Compound  Symmetry  System  Method  Theoretical energy gap [eV]  lab value
O10Sb2Zr3  Pc, #7  -  HSE06  2.80  -
O6Re2Tc  P-31m, #162  -  r2SCAN+U  0.27  -
S4WZn  I-4, #82  -  DD-r2SCANH with spin-orbit coupling  1.73  -
kusachiite (copper bismuthate)  -  -  r2SCAN+U  1.81  band gap = 1.8 eV (p-type)
O6Rh2Te  P-31m, #162  -  HSE06  2.96  -
GaPt3Ru3  P3m1, #156  -  r2SCAN  0.00  -
Br3GeRb5Zn  C2/c, #15  -  r2SCAN  0.60  -
gamma-diindium triselenide  -  -  r2SCAN+rVV10  1.50  band gap = 1.81 eV (γ)
BaMnSbSe4  P4/nbm, #125  -  r2SCAN  0.23  -
BiSI  P3m1  -  HSE06  2.46  BiSI (Pnma): band gap = 1.59 eV
HfLa3LiO9Ti  P3c1, #158  -  HSE06  5.07  -
BiS4Te  P1, #1  -  r2SCAN+rVV10  0.89  -
In3O5  P-1  -  r2SCAN  1.44  -
AlGaLi6Mg6P8  I-4m2, #119  -  r2SCANh  1.99  -
Fe3VS4  Cc  -  HSE06  1.67  -
cubic ruthenium(VIII) oxide  -  ISPIN = 1  r2SCAN+rVV10  2.63  -
Ruddlesden-Popper Sr2ZrO4  I4/mmm  -  HSE06  4.73  -
KNa2Sb  Pmmn, #59  -  HSEsol  0.86  KNa2Sb (cubic, Fm-3m): band gap = 1.0 eV (p-type photocathode)
Ca3O5Zr  Cmc21, #36  -  r2SCAN  3.98  -
K3Au3Bi2  R-3m  -  HSE06  1.20  -
Sr3TaO5  P4/mmm  -  r2SCAN  0.00  -
SrCaTa2O6  Pmc21  -  HSE06  0.00  -
AsO6Sc3  R-3, #148  -  r2SCAN+rVV10  3.85  -
BiO4U  R-3m, #166  -  HSE06  2.83  -